| Crystal | Space group | Case | experimental value | Method | Remark | Result |
|---|---|---|---|---|---|---|
| MnN | F-43m | double counting: fixed, bands: pbesol, kelvin: 600 | - | PBEsol+DMFT at 600 K with a fixed double counting, paramagnetic | - | DMFT bandgap E$_g$ in the PM phase 0.0 eV; DMFT long-time local moment along one axis in the paramagnetic state, maximum over sites 2.56 μ_B; largest instantaneous local magnetic moment along one axis from DMFT 3.08 μ_B |
| BeFe$_2$W | No. 225 | - | - | r2SCAN | - | mean atomic volume 12 A^3/atom |
| Cd$_4$Hg$_3$Te$_6$I$_2$ | No. 156 | - | - | r2SCAN+rVV10 | - | mean atomic volume 35 A^3/atom |
| Ca2La3Fe2Nb2P2N7 | I4/mmm | - | - | r2SCAN | - | maximum on-site magnetic moment 2.61 μ_B; net magnetization 0.00 T; absolute value of the spin polarization at E$_F$ 0.00 %; energy of the lowest non-ferromagnetic order relative to the ferromagnetic state -382 meV per magnetic atom |
| AgNiPd3Se4 | P21 | - | - | r2SCAN | - | magnetization M 0.0 μB per atom |
| cuspidine-type Al$_2$Nd$_4$O$_9$ | - | - | - | HSE06 | 4f levels left out | theoretical band-gap energy 5.6 eV |
| Pb2ZrTiO6 | I4mm | - | - | r2SCAN | - | crystallographic density D$_x$ 7.94 g/cm^3; formation energy ΔE$_{cp}$ relative to the most competing phases 31 meV/atom; cohesive energy 5.92 eV atom⁻¹ |
| LiAl2SiB6O13(OH)3 | Cm | - | - | HSE06 | - | theoretical band-gap energy 7.7 eV |
| AgTa$_3$Si | No. 11 | - | - | r2SCAN | - | heat of formation -0.3 eV atom⁻¹ |
| Ga$_3$AuO$_6$ | No. 14 | - | - | HSE06 | - | theoretical minimum direct energy gap 3.54 eV; crystallographic density D$_x$ 7.64 g/cm^3 |
| Mo$_2$O$_3$ (molybdenum(III) oxide) | No. 167 | - | - | r2SCAN+U | - | heat of formation -1.8 eV atom⁻¹ |
| BeBaNa$_2$I$_6$ | No. 36 | - | - | diffusion Monte Carlo on cohesion (with LDA's fixed nodes) | - | DMC cohesive energy 2.98 eV atom⁻¹ |
| PtZr$_2$Sb$_4$ | No. 12 | - | - | r2SCAN+rVV10 | - | mean atomic volume 23 A^3/atom |
| Zn$_3$O$_5$C | No. 55 | - | - | r2SCAN+rVV10 | - | magnetization M 0.0 μB per atom |
| Ti2Cu3Al | P63/mmc | (10-12) surface | - | r2SCAN | - | electron work function 3.8 eV |
| C$_{19}$N(121) | No. 2 | - | - | r2SCAN+rVV10 | may be polar | γ$_{surf}$ 4.0 J/m^2 |
| Ti$_2$Si$_2$O$_7$ | No. 14 | - | - | r2SCAN+U | - | bulk modulus B$_0$ 158 GPa |
| Ca3TiO5 | P21/m | - | - | PET-MAD, harmonic, on a structure that the potential relaxed and DFT didn't | - | lowest zone-center optical phonon frequency (MLIP, imaginary shown as negative) 83 1/cm; MLIP highest zone-center phonon frequency without the non-analytical correction 797 1/cm; MLIP-predicted frequency of the softest cell-doubling mode (negative for an unstable mode) 47 1/cm; MLIP minimum phonon frequency ω$_{min}$ (negative if imaginary, otherwise 0) 0 1/cm; upper limit of the phonon spectrum predicted by an ML potential 804 1/cm; MLIP-predicted mean phonon wavenumber 334 1/cm |
| TiP$_3$N$_6$ | No. 18 | - | - | r2SCAN+rVV10 | - | mean atomic volume 11 A^3/atom |
| TiFeAl | P-3m1 | - | - | r2SCAN | - | mean atomic volume 14 A^3/atom |
| BiGeS$_4$ | No. 18 | - | - | PET-MAD, harmonic, on a structure that the potential relaxed and DFT didn't | - | lowest zone-center optical phonon frequency (MLIP, imaginary shown as negative) 22 1/cm; MLIP highest zone-center phonon frequency without the non-analytical correction 481 1/cm; MLIP-predicted frequency of the softest cell-doubling mode (negative for an unstable mode) 8 1/cm; MLIP minimum phonon frequency ω$_{min}$ (negative if imaginary, otherwise 0) 0 1/cm; upper limit of the phonon spectrum predicted by an ML potential 481 1/cm; MLIP-predicted mean phonon wavenumber 197 1/cm |
| MgCaGe$_2$ | No. 12 | - | - | r2SCAN | - | heat of formation -0.5 eV atom⁻¹ |
| Mn$_2$Be$_7$O$_{11}$ | No. 4 | - | - | HSE06 | - | maximum on-site magnetic moment 2.52 μ_B; net magnetization 0.00 T; energy of the lowest non-ferromagnetic order relative to the ferromagnetic state -4 meV per magnetic atom |
| ZnCN$_2$ (zinc cyanamide) | No. 160 | - | ZnCN2 (I-42d): volume 13.16 Å³/atom (293 K, diffraction) | r2SCAN+rVV10 | - | mean atomic volume 12 A^3/atom |